Computed values

Compound	Symmetry	Case	Method	Calculated bandgap energy [eV]	lab value
cubic perovskite lead hafnate	-	-	LDA (VWN)	2.4	PbHfO3 (perovskite, Pbam): band gap 3.4 eV (optical measurement)
Ti2SrB2O7	R32	+1.5% uniaxial strain along [11-20]	LDA+U	0.4	-